KNa3WO5 (C2/m): calculated and measured properties

Volume. Calculations give 14.67 Å³/atom with the RPA on the volume (on PBEsol's orbitals), 14.53 Å³/atom with r2SCANh, 15.3 Å³/atom with DFT (PBE), 14.62 Å³/atom with DFT (r2SCAN) and 14.39 Å³/atom with r2SCAN+rVV10. Measurements give 15.13 Å³/atom (diffraction).